Simulation summary

Crystal, Symmetry, Case, Theory, Volume [Å³ per atom], experimental value
TiCrP, "P-62m, no. 189", (0001)-plane biaxial strain: +1.6%, HSE06 hybrid DFT, 12.7, unstrained TiCrP (P-62m): volume = 12.96 Å³/atom (diffraction)
Ba2CdP2, "Cmc21, no. 36", -, PET-MAD-S 1.6 (machine-learned potential), 30.7, -
LaLuAl2O6, Imm2, -, DFT (PBEsol), 10.4, -
WIr4, "I4/m, no. 87", -, r2SCAN+rVV10, 14.4, -
SrCaSn4O10, "P1, no. 1", -, MACE-MPA-0 (machine-learned potential), 14.0, -
Ti2Mo8AlNi, "P-1, no. 2", P = 3 GPa, DFT (PBEsol), 14.7, -
Pd3S, Cmcm, -1.5% uniaxial strain along [100], HSE06 hybrid DFT, 15.7, -
C10H4P2S2, "P21/c, no. 14", -, r2SCAN+D3(BJ), 14.7, -
In7P6Sb, "R3m, no. 160", -, PET-OMat-S (machine-learned potential), 27.7, -
Pb3HgSe2Te2, "Amm2, no. 38", -, DFT (PBEsol), 30.8, -
CaGeCl4, C2/m, -, DFT-LDA, 24.4, -
Mg2NiAl, "P63/mmc, no. 194", under uniaxial strain of -1.5% in the [1-100] direction, r2SCAN meta-GGA, 16.5, -
Sc4IrAg2Zn, "R-3m, no. 166", P = 8 GPa, HSE06 hybrid DFT, 17.6, -
IrCoNi2Si8, R-3m, at 6 GPa, GFN1-xTB (tight binding), 14.3, -
MgV2O2F8, "C2/m, no. 12", -, DFT-LDA, 12.9, -
CdHfF6, "P4/mmm, no. 123", (001)-plane biaxial strain: -1.5%, r2SCAN meta-GGA, 19.0, -